First-principles data

Compound, Symmetry, Case, Method, Remark, Result, experiment
Sc2NiIn2Sn4, Cmmm, "(110) surface, 12.4 Å film", r2SCAN meta-GGA, -, E_surf 0.9 J/m^2, -
Al12Cr, -, "(001) slab, thickness ≈ 8 Å, Zn substituted for the outermost Al", HSEsol, doubtful, workfunction 4.2 eV, -
Ni3PdCo(010) surface, "Cm, monoclinic", 5.1 Å thick, DFT (PBEsol), -, DOS near E_F (about ±0.2 eV) 1.580 states/eV per atom; spin polarisation of the electronic states near the Fermi level -81.28 %; max. atomic spin moment m_s 2.042 Bohr magnetons, -
Ag2SbTe2Se, Cmc21, "(110) surface, 12.4 Å film", r2SCAN+rVV10, doubtful: it includes the strain energy of another functional's geometry, E_surf 0.3 J/m^2, -
AlMoTaTi(110) surface, "P4mm, tetragonal", 9.2 Å thick, HSE06 hybrid DFT, -, DOS near E_F (about ±0.2 eV) 0.540 states/eV per atom, -
Pb3Zr5P, "P63/mcm, hexagonal", "neutral vacancy on the Pb sublattice (V_Pb), 36-atom cell, chemical potentials of the pure elements", HSE06 hybrid DFT, doubtful: it includes the strain energy of another functional's geometry, formation energy E_f 3.5 eV, -
Al2PbO4, "Ama2, orthorhombic", -, HSE06 hybrid DFT, -, volume 14 Å3/atom, volume 14.14 Å³/atom (diffraction)
Al2BP2As, #119, "Zn-for-B substitution, sublattice concentration 1/5", PBEsol+D3, -, calculated largest eigenvalue gap in the neighborhood of the Fermi level 1.068 eV; calculated HOMO-LUMO gap 0.000 eV, -
Zn2NiFe(110) surface, "P4/mmm, tetragonal", 3.7 Å thick, HSE06 hybrid DFT, -, workfunction 4.3 eV, -
ZnNiPtHf, "F-43m, cubic", "neutral antisite Pt on the Hf sublattice (Pt_Hf), 32-atom supercell", HSE06 hybrid DFT, -, DOS near E_F (about ±0.4 eV) 0.431 states/eV per atom, -
Sr2InSbO6, C2/m, "F substituting for O (3-fold site), 1 in 18", SevenNet-0 (machine-learned potential), -, substitutional energy -0.6 eV, -
PtFe8(100) surface, "I4/mmm, tetragonal", 12.8 Å thick, PET-OMat-S (machine-learned potential), -, E_surf 2.4 J/m^2, -
Al3GaSb2As2, "Amm2, orthorhombic", -, PET-OMat-S (machine-learned potential), -, heat of formation -0.3 eV per atom, -
Ni3PdLa2As4, "P-4m2, tetragonal", "neutral antisite As on the Ni sublattice (As_Ni) (4-fold site), 30-atom supercell", DFT (PBEsol), -, DOS near E_F (about ±0.4 eV) 0.418 states/eV per atom, -
SnTe2, "P-3m1, trigonal", -, optPBE-vdW, -, volume 33 Å3/atom, -
Bi2Se2Te, "R3m, rhombohedral", -, PBEsol+D3, -, calculated bandgap 0.4 eV, "Bi2Se2Te (alloy, R-3m): band gap 0.25 eV (ARPES at 10-80 K)"